According to DFT (r2SCAN), A15 Nb₃Ir (+2.4% biaxial strain in the (001) plane, other dimensions held) has a mean distance to the nearest neighbour of 2.684 Å, a shortest distance from Ir to its first shell of neighbours of 2.891 Å and a longest distance from Ir to its first shell of neighbours of 2.946 Å.
According to MACE-MPA-0 (machine-learned potential), AgAlO2 in Pna21 (+2.4% biaxial strain in the (010) plane, other dimensions held) has an energy relative to the unstrained cell of 9.601 meV/atom and a mean in-plane stress, positive in tension of 4.611 GPa.
At the MACE-MPA-0 (machine-learned potential) level, Al1 As1 Ga3 Sb3 in No. 156 (-2% biaxial strain in the (10-10) plane) shows an energy relative to the unstrained cell of 7.442 meV/atom and a mean in-plane stress, positive in tension of -2.144 GPa.
At the vdW-DF2 level, anti-Ruddlesden-Popper Sr₄Sb₂O shows a theoretical band gap of 1.27 eV.
According to DFT-PBE, Sc2GaN3 in Immm has a formation energy of -1.22 eV/atom.
At the PBE+D3(BJ) level, Bi1 Sb1 Se3 in No. 10 shows a volume of 27.2 Å³/atom.
At the DFT-PBE level, a two-dimensional crystal of zirconium tin platinum telluride (Zr₂SnPtTe₈) shows a density of states within about 0.2 eV of the Fermi level of 0.353 states/eV per atom.
According to SevenNet-l3i5 (machine-learned potential), aluminum tantalum nitride (Al₃Ta₃N₈) in No. 6 has a lowest optical phonon at the zone centre (negative if imaginary) of 67.83 cm⁻¹.
According to EAM (force field), CuAl2 in Fm-3m (on the lattice of PtAl2) has a lowest optical phonon at the zone centre (negative if imaginary) of 227.2 cm⁻¹.
According to DFT (LDA), a two-dimensional crystal of NbSe₂ (niobium(IV) selenide) has a density of states within about 0.2 eV of the Fermi level of 0.877 states/eV per atom.
At the PBE+D3(BJ) level, wurtzite indium mononitride in No. 186 shows an elastic constant C44 of 45.94 GPa, a Poisson's ratio (Hill average) of 0.321, a Vickers hardness (empirical estimate) of 7.876 GPa, a longitudinal speed of sound in a polycrystal of 5.394 km/s, a transverse speed of sound in a polycrystal of 2.772 km/s and an elastic Debye temperature of 368.7 K. When it is measured, the nanoindentation hardness is 8.8 GPa (295 K, nanoindentation on the basal faces) and the Debye temperature is 660 K (calorimetric, fit over narrow temperature range, heat capacity Debye fit). When InN (P63mc) is measured, the C44 is 55 GPa (film, grazing-incidence inelastic x-ray scattering).
At the PET-OMat-S (machine-learned potential) level, Li1 Sb1 Te2 in No. 74 shows a shear modulus (Hill average) of 20.17 GPa, a Young's modulus (Hill average) of 52.07 GPa, a highest zone-centre vibration of the computed cell of 222.7 cm⁻¹, an energy relative to the R-3m order of 24.11 meV/atom, a Poisson's ratio (Hill average) of 0.291 and a longitudinal speed of sound in a polycrystal of 3.499 km/s.
According to DFT (LDA), iron nickel oxide (FeNiO₂) in No. 12 (+1% uniaxial strain along [010]) has a net magnetic moment of 0.00 μB/atom.
At the DFT-PBEsol level, 10H-zinc(II) sulfide shows a theoretical smallest direct gap of 2.099 eV. In experiments on ZnS (zincblende, F-43m), the band gap is 3.54 eV (300 K, direct).
According to DFT (r2SCAN), tin tungsten oxide (SnWO₅) in No. 31 (remark: doubtful: it includes the strain energy of another functional's geometry) has a formation energy of -1.95 eV/atom.
At the DFT-PBE level, V2InC in P63/mmc shows a theoretical band gap of 0.00 eV.
At the MACE-MPA-0 (machine-learned potential) level, As1 In3 P1 Sb1 in No. 6 shows a volume of 30.6 Å³/atom.
At the PBE+D3(BJ) level, B2 C2 Hg1 Li1 in No. 164 (at 8 GPa) shows a density of states within about 0.2 eV of the Fermi level of 0.239 states/eV per atom.
According to DFT-PBEsol, Ge1 Mg4 O8 Sn1 in No. 10 (on the lattice of Mg4HfSnO8) has a theoretical smallest direct gap of 2.498 eV.
At the MACE-MPA-0 (machine-learned potential) level, WSiC2 in P3m1 shows a volume of 11.4 Å³/atom.
According to DFT-PBEsol, intermetallic ZrTi₂ in No. 191 (+0.5% biaxial strain in the (0001) plane) has a density of states within about 0.2 eV of the Fermi level of 1.093 states/eV per atom, a mean Fermi velocity of 2.454 10⁵ m/s, an energy relative to the unstrained cell of 0.188 meV/atom and a mean in-plane stress, positive in tension of 1.116 GPa.
At the DFT-PBEsol level, As2 B1 Ga2 Sb1 in No. 156 shows a bulk modulus of 78 GPa.
At the DFT-PBE level, corundum-type indium sesquioxide in No. 167 (-1% biaxial strain in the (0001) plane) shows an energy relative to the unstrained cell of 2.594 meV/atom and a mean in-plane stress, positive in tension of -2.953 GPa.
At the DFT-PBE level, CsMoO3 in Pm-3m (remark: doubtful) shows a density of states within about 0.2 eV of the Fermi level of 0.236 states/eV per atom.